crystal  symmetry  system  method  remark  result  experiment
orthorhombic Fe2Co3PtNi2  Cmmm  -  PBEsol+DMFT  -  calculated band gap E_g 0.00 eV  -
cubic CsBaP  F-43m  -  HSE  -  strong-absorption onset (α = 10 μm⁻¹) 2.362 eV; reflectivity at 589 nm 25.03 %; 589 nm refractive index 2.976; k (589 nm) 0.267  -
Zr4NiGa  P4/mcc  -  SCAN+rVV10  -  density of electronic states g(E) within roughly 0.4 eV on either side of the Fermi level 1.190 states/eV per atom  -
monoclinic Li4CrFe3O8  P2/m  -2.4% (001) biaxial strain  r²SCAN  -  atomic volume 8.7 Å³/atom  -
orthorhombic perovskite KNbO3  -  pressure: 5 GPa  AM05  doubtful  harmonic mean of the directional hole effective masses 1.455 m₀  -
Fe7Al  I4/mmm  +1.2% biaxial strain in the (001) plane  MACE-MPA-0 (machine-learned potential)  -  strain energy E_s 2.253 meV atom⁻¹; avg. in-plane stress (+ = tension) 2.506 GPa  -
hexagonal FeRh3  P63/mmc  with the lattice vectors of NbRh3  HSE  -  calculated band gap E_g 0.00 eV  -
triclinic C46H44N6Se2  P-1  -  HSE06+D3(BJ)  -  calculated band gap E_g 1.19 eV  -
rhombohedral IrRhNi2Al4  R-3m  -  r²SCAN  -  a-axis length 4.156 Å; c-axis length 20.36 Å; crystallographic density D_x 8.513 g/cm^3; mean nearest-neighbor separation 2.541 Å  -
monoclinic HfNbSnS6  Cm  -  OFR2  -  density of electronic states g(E) within roughly 0.2 eV on either side of the Fermi level 0.290 states/eV per atom  -
rhombohedral HfWCSi  R3m  -  LDA  doubtful: the average over energy may be far from the value at the Fermi level itself, and can even change the other way  density of electronic states g(E) within roughly 0.2 eV on either side of the Fermi level 0.311 states/eV per atom  -
cubic CO2  Pa-3  -  SCAN  -  calculated smallest valence-to-conduction band gap at the same k-point 7.587 eV  -
tetragonal K2Mg2SbBi  P4mm  -  PET-OMAD-S (machine-learned potential)  -  Hill-averaged shear modulus G_H 13.31 GPa; VRH Young's modulus 32.88 GPa; elastic stiffness constant C11 45.30 GPa; elastic stiffness constant C12 8.82 GPa; elastic stiffness constant C13 11.62 GPa; elastic stiffness constant C33 33.06 GPa  -
triclinic MnC18N5H16O4  P-1  uniaxial strain ε = +4.5% along [001]  PBEsol+DMFT  -  largest persistent d-electron local moment in the paramagnet 3.851 Bohr magnetons; largest instantaneous d-electron local moment 3.944 Bohr magnetons  -
hexagonal Zr2S  P63/mmc  -  OFR2  -  atomic volume 20.0 Å³/atom  -
triclinic C14H6Mn2O6  P-1  -  HSE06+D3  -  atomic volume 12.1 Å³/atom  volume 12.14 Å³/atom (150 K, diffraction)
monoclinic MgBeSnPbAs4  C2  C2 configuration  GGA-PBEsol  -  atomic volume 25.2 Å³/atom  -
cubic Ag2HfSeO6  Fm-3m  -  TASK  doubtful  harmonic mean of the directional hole effective masses 2.131 m₀  -
monoclinic In3Ga3Se4Te2  Cm  -  PET-MAD-S 1.6+D3(BJ) (machine-learned potential)  -  B_0 28 GPa  -
hexagonal SrHOF  P63mc  sheared by +4.5% between the [1-100] and [11-20] axes  HSE06+BSE  -  electron–hole binding energy of the lowest direct excitonic state 1.220 eV; optical gap (lowest bright exciton) 5.374 eV; refractive index at 589 nm including excitonic effects 1.655  -
Mg2SeS  P-4m2  -3% uniaxial strain along [100], other dimensions held  HSE  -  calculated smallest valence-to-conduction band gap at the same k-point 3.800 eV; strain energy E_s 6.275 meV atom⁻¹; tension-positive uniaxial stress -2.719 GPa  -
monoclinic Ir2Ge3  C2/c  with the lattice vectors of Co2Ge3  mBEEF  -  density of electronic states g(E) within roughly 0.2 eV on either side of the Fermi level 0.254 states/eV per atom  -
trigonal ZrSn3Se8  P-3m1  sheared by +2.25% between the [11-20] and [0001] axes  SCAN+rVV10  -  calculated band gap E_g 0.34 eV  -
monoclinic LuScC3N6  Cm  -  vdW-DF-cx  -  average electron effective mass 0.88 m₀  -